DFT results

PBEsol predicts that B2 IrAl has a volume of 13.4 Å³ per atom.
HSE06 gives La3CoSb in Pm-3m an energy of formation of -0.48 eV per atom.
DD-RSH-CAM gives CsLiCdO2 in P3m1 a theoretical band gap of 3.70 eV.
r2SCAN predicts that BaMg2P2O8 in R-3 (remark: without LO-TO splitting) has a top optical phonon of 1172 cm⁻¹.
HSE06 predicts that NbMnRuIr in F-43m ((111) biaxial strain, ε = +0.5%) has a theoretical band gap of 0.00 eV.
PET-MAD-S 1.6+D3(BJ) (machine-learned potential) predicts that SiC in Cmmm (P = 9 GPa) (remark: doubtful: it relaxed to a cell whose proportions differ from the given one's by over 8%) has a lowest optical phonon at the zone centre (negative if imaginary) of 268.3 cm⁻¹.
HSE06 predicts that K2LaBiTe4 in P2/m has a theoretical smallest direct gap of 2.203 eV.
HSE06+BSE gives B2NP in I-42d (-1.2% biaxial strain in the (001) plane) a refractive index at 589 nm with excitons of 2.748.
r2SCAN predicts that TiMoC in P31m has an energy of formation of -0.59 eV per atom.
r2SCAN predicts that GaAl3P3As in Pm has a density of 3.139 g/cm³, a mean distance to the nearest neighbour of 2.379 Å, a lattice constant a of 6.412 Å, a lattice constant b of 3.896 Å, a lattice constant c of 6.746 Å and a β of the conventional cell of 90.02 °.
MN12-SX gives YZn3Sb3 in P6_3/mmc a theoretical band gap of 0.52 eV.
PET-OMat-S (machine-learned potential) gives Pb3Sn2SeTe4 in R-3m (+1.6% biaxial strain in (11-20), no Poisson relaxation) an energy relative to the unstrained cell of 4.745 meV/atom and a mean in-plane stress, positive in tension of 1.360 GPa.
HSE06 gives antiperovskite Mn3AgN in Pm-3m (remark: not the ground state) a theoretical band gap of 0.00 eV.
SCAN gives Mg3CdTe4 in P-43m (-1.5% uniaxial strain along [111]) a theoretical smallest direct gap of 2.224 eV. Experiment gives Mg3CdTe4 (alloy, F-43m) a band gap of 2.8 eV (film).
r2SCAN+rVV10 gives HgSe in Pnma (-2.25% biaxial strain in the (100) plane) a theoretical band gap of 0.29 eV. Experiment gives unstrained HgSe (F-43m) a band gap of 0.0 eV (zero-gap material).
PBEsol gives zinc-blende GaN in F-43m a mean electronic relative permittivity of 6.011, a long-wavelength refractive index (mean over directions) of 2.452 and a birefringence (extraordinary less ordinary index) of 0.000. Measurements on it find an electronic permittivity of 5.35 (zinc blende, single crystal, 300 K) and a refractive index of 2.5 (zincblende, at 413 nm).
r2SCAN predicts that PbZn3O4 in P-4m2 has an energy of formation of -1.40 eV per atom.
HSE06 gives Ta2W4Mo in R-3m a volume of 16.3 Å³ per atom.
PBEsol predicts that Ga2Al3P3Bi2 in Imm2 has an energy of formation of -0.18 eV per atom.
PBEsol predicts that AlBN2 in P-4m2 has a lattice constant a of 2.793 Å, a lattice constant c of 8.223 Å, a density of 3.407 g/cm³ and a mean distance to the nearest neighbour of 1.711 Å.
HSE06 gives WMo3 in Immm (remark: without LO-TO splitting) a top optical phonon of 280 cm⁻¹.
MACE-MPA-0+D3(BJ) (machine-learned potential) gives rhombohedral BiAlO3 ((11-20) biaxial strain, ε = +2.4%) an energy relative to the unstrained cell of 9.667 meV/atom and a mean in-plane stress, positive in tension of 5.517 GPa.
r2SCAN predicts that BaMg2Sb2O8 in R-3 has a lowest optical phonon at the zone centre (negative if imaginary) of 57.40 cm⁻¹.
PBEsol gives Mg2In3GaO8 in R-3m ((11-20) biaxial strain, ε = -2.4%) a volume of 11.9 Å³ per atom.